DFT results

Ti2Nb3N5 (R-3m, rhombohedral) | MACE-MPA-0 (machine-learned potential) (remark: without LO-TO splitting) | maximum zone-center phonon frequency (no LO-TO splitting): 531 cm^-1
matlockite PbFCl | vdW-DF2 | calculated lowest direct bandgap: 3.319 eV [experiment: optical gap 4.59 eV (single crystal, transmission edge)]
rock-salt NbC (Fm-3m) | AM05 | bulk modulus: 326 GPa [experiment: bulk modulus 296 GPa]
hexagonal-diamond germanium (P63/mmc, hexagonal), uniaxial ε_[11-20] = +1%, ε⊥ = 0 | LDA | wavenumber of the lowest-lying optical phonon at the Brillouin zone centre (negative if imaginary): 53.53 cm^-1
Tl2CdTiTe4 (I-42m, tetragonal) | revPBE | directionally averaged hole effective mass (harmonic mean): 0.662 m₀
TiSi3O8 (C2, monoclinic), under an applied pressure of 9 GPa | PBE | calculated lowest direct bandgap: 4.302 eV
PbGeCSi (Pm, monoclinic), +0.5% biaxial strain parallel to (001) | PBEsol | volume: 21 Å3/atom
ZrTaC2 (R3m, rhombohedral) | PBE | density of states N(E) averaged over approximately EF ± 0.2 eV: 0.384 states/eV per atom | mean magnitude of the group velocity on the Fermi surface: 4.725 10⁵ m/s
In5AlP3As3 (P3m1, trigonal) | PBE+D3(BJ) | me*: 0.03 m₀
ScLuAl2O6 (P-3m1, trigonal) | PBE | me*: 0.40 m₀
TaMoS2Se2 (P3m1, trigonal), -2.25% biaxial strain parallel to (0001) | revTPSS | density of states N(E) averaged over approximately EF ± 0.2 eV: 0.442 states/eV per atom
spinel MgGa2O4 (Fd-3m) | PBEsol | calculated E_gap: 3.3 eV
RhSn (P63/mmc, hexagonal) | r2SCAN | volume: 19 Å3/atom [experiment: RhSn (P213): volume 16.90 Å³/atom (diffraction)]
Ga3AlP2As2 (Cm, monoclinic), uniaxially strained by +1.5% along [001] | PBE (remark: without LO-TO splitting) | maximum zone-center phonon frequency (no LO-TO splitting): 414 cm^-1
Ba2SrNi2O5 (Immm, orthorhombic) | PBE+U | largest atomic spin magnetic moment: 1.700 Bohr magnetons
EuCdZnP2 (P3m1, trigonal) | MACE-MPA-0 (machine-learned potential) | E_f: -0.7 eV/atom